formula & space group & case & measured & method & remark & result \\
\hline
anatase TiO2 & I41/amd & +1.2% biaxial strain in the (001) plane & unstrained TiO2 (anatase, I41/amd): a = 3.78, c = 9.51 Å (300 K), density = 3.9 g/cm³ (specific gravity) & GGA-PBE & - & unit-cell parameter a 3.848 Å; c 9.549 Å; mass density 3.751 g cm⁻³; mean distance to the closest neighbouring atom 1.965 Å; smallest first-neighbour distance of titanium 1.965 Å; first-shell Ti bond distance (max.) 1.991 Å \\
Cu2CoSiS4 & I-42m & at 5 GPa & Cu2CoSiS4 (stannite, I-42m) at ambient pressure: a = 5.27, c = 10.327 Å (300 K); Cu2CoSiS4 (tetragonal, I-42m) at ambient pressure: density = 3.96 g/cm³ (calculated from X-ray cell) & GGA-PBEsol & - & unit-cell parameter a 5.031 Å; c 10.18 Å; mass density 4.413 g cm⁻³; mean distance to the closest neighbouring atom 2.165 Å; smallest first-neighbour distance of copper 2.211 Å; first-shell Cu bond distance (max.) 2.211 Å \\
trigonal Se & #152 & - & a = 4.36, c = 4.95 Å (gray, 298 K) & r²SCAN+D3(BJ) & doubtful & unit-cell parameter a 4.325 Å \\
RhLaGe$_3$ & #107 & - & a = 4.423 Å (single crystal, 300 K, single-crystal X-ray diffraction) & GGA-PBEsol & - & unit-cell parameter a 4.402 Å; c 10.03 Å; mass density 7.853 g cm⁻³; mean distance to the closest neighbouring atom 2.571 Å \\
Pb$_2$STe & #25 & ε$_{biax}$ = -1.5% in the (100) plane & - & r²SCAN & - & unit-cell parameter a 4.464 Å; lattice constant b 6.188 Å; c 4.539 Å; mass density 7.604 g cm⁻³; mean distance to the closest neighbouring atom 2.977 Å; smallest first-neighbour distance of sulfur 2.848 Å \\
InAlB$_2$Sb$_4$ & #115 & ε$_{biax}$ = -1% in the (110) plane & - & GGA-PBE & - & unit-cell parameter a 4.067 Å; c 24.14 Å; mass density 5.413 g cm⁻³; mean distance to the closest neighbouring atom 2.460 Å; smallest first-neighbour distance of indium 2.775 Å; first-shell In bond distance (max.) 2.777 Å \\
Sr2OI2 & Ibam & +1% biaxial strain in the (100) plane & Sr2OI2 (Ibam): a = 7.412 Å (X-ray diffraction, on the paper's own axes) & GGA-PBE & - & unit-cell parameter a 7.612 Å; lattice constant b 13.17 Å; c 6.608 Å; mass density 4.462 g cm⁻³; mean distance to the closest neighbouring atom 2.817 Å; smallest first-neighbour distance of strontium 2.402 Å \\
β-Ga$_2$O$_3$ & - & - & a = 4.982, c = 13.433 Å (298 K, on the paper's own axes), density = 5.9 g/cm³ (β) & GGA-PBEsol & - & unit-cell parameter a 12.28 Å; lattice constant b 3.047 Å; c 5.810 Å; mass density 5.895 g cm⁻³; mean distance to the closest neighbouring atom 1.867 Å; interaxial angle β in the conventional cell 103.7 degrees \\